1. SnTa2O6 (tin tantalum oxide) [C2/c, no. 15]: an optimally tuned hybrid (PBE-based) SR exact-exchange weight from optimal tuning 41.0 %, second central moment of the Wannier function used in the tuning procedure 2.20 Å²
2. perovskite PrVO3, (121) facet: r2SCAN+rVV10 (remark: 4f levels left out) semi-local DFT electron affinity (EA) 3.32 eV, ionisation energy I at the semilocal level 3.78 eV
3. MgAgAs-type ScAuSn: r2SCAN+rVV10 volume 22.2 Å^3/atom; vs experimental value: volume = 22.04 Å³/atom (diffraction)
4. B35 CoSn, (10-13) facet, no spin: GGA-PBEsol vacuum work function 4.56 eV
5. Sr24Hf5SiO36 [P-3, no. 147]: r2SCAN meta-GGA compression modulus 97 GPa
6. CaReB4 (calcium rhenium boride) [Cmmm, no. 65]: r2SCAN meta-GGA elongation of the equilibrium crystal habit 1.07, degree of flatness of the equilibrium particle shape 1.066, Wulff area fraction of the main facet family 45 %, weighted surface energy of the Wulff shape 2.25 J m-2, formation energy ΔEf for a 5 nm crystallite -0.254 eV atom⁻¹, equilibrium morphology sphericity 0.94
7. Ca5Al2Sb6 (calcium aluminum antimonide) [Pbam, no. 55]: HSE06 hybrid DFT computed smallest direct gap 0.64 eV, computed Eg^SOC 0.56 eV; vs experimental value: optical gap = 0.65 eV (Ca5Ga2As6 type, optical absorption)
8. ZnInGeAs3 [I-42d], (110) surface: r2SCAN+rVV10 E_surf 0.76 J m-2
9. Sr2ZnAl intermetallic [R3m, no. 160]: rev-vdW-DF2 volume 34.7 Å^3/atom
10. Bi4ZrSi5O18 [Pm, no. 6]: r2SCAN meta-GGA theoretical density 5.67 g/cm³, energy above the lowest-energy combination of other phases 67 meV atom⁻¹, crystal binding energy relative to isolated atoms 5.66 eV atom⁻¹
11. GaAl2As3 (gallium aluminum arsenide) [Cc, no. 9], (010) facet: r2SCAN+rVV10 semi-local DFT electron affinity (EA) 3.75 eV, ionisation energy I at the semilocal level 5.47 eV
12. SrGa2Te4 (strontium gallium telluride) [Cccm, no. 66]: r2SCAN+rVV10 theoretical density 5.33 g/cm³, energy above the lowest-energy combination of other phases -20 meV atom⁻¹, crystal binding energy relative to isolated atoms 3.45 eV atom⁻¹
13. cubic BaSnO3 [Pm-3m]: r2SCAN meta-GGA electronic contribution to the dielectric constant from r2SCAN 4.35; vs experimental value: electronic permittivity = 3.39 (cubic perovskite, single crystal)
14. NaNi6Ge4 (sodium nickel germanide) [P-6m2, no. 187]: r2SCAN meta-GGA ΔE_COOH* (r2SCAN) -2.01 eV, E_ads(COOH) − E_ads(HCOO) (r2SCAN) 0.649 eV
15. Ti2Cu intermetallic [I4/mmm, no. 139], neutral copper-site vacancy: r2SCAN meta-GGA change in net spin moment caused by a single vacancy 0.00 μ_B
16. Ruddlesden-Popper Ba2SnO4 [I4/mmm]: HSE06 with spin-orbit coupling where it matters, at 300 K density of states effective mass for electrons mde with the HSE06 hybrid functional 0.38 m_0
17. Zr6As2O [C2/m, no. 12], fluorine interstitial: r2SCAN meta-GGA binding energy of a single interstitial F atom 3.73 eV, partial atomic volume of a single added F atom 3.0 Å^3, ΔM_tot of the cell on adding one F atom 0.00 μ_B
18. Ti5Si3C [P63/mcm], (0001) surface: GGA-PBEsol E_surf 2.41 J m-2
19. Ni4Sn3Si (nickel tin silicide) [P21/m, no. 11], (001) facet, no spin: r2SCAN meta-GGA E_surf 0.83 J m-2
20. Na2Hf(OH)6 [R-3, no. 148]: r2SCAN+rVV10 G-modulus 25 GPa, tensile modulus 61 GPa
21. Ta2V3Si [P63/mmc]: r2SCAN meta-GGA elongation of the equilibrium crystal habit 1.14, degree of flatness of the equilibrium particle shape 1, Wulff area fraction of the main facet family 31.2 %, weighted surface energy of the Wulff shape 2.75 J m-2, formation energy ΔEf for a 5 nm crystallite -0.066 eV atom⁻¹, equilibrium morphology sphericity 0.97
22. ScNb4C4 (scandium niobium carbide) [I4/m, no. 87], (001) facet: r2SCAN meta-GGA E_surf 1.90 J m-2
23. CaF2-type nickel disilicide: r2SCAN meta-GGA computed E_gap 0.00 eV
24. BaAu2SnS4 [C2221]: an optimally tuned hybrid (PBE-based) SR exact-exchange weight from optimal tuning 26.5 %, second central moment of the Wannier function used in the tuning procedure 2.42 Å²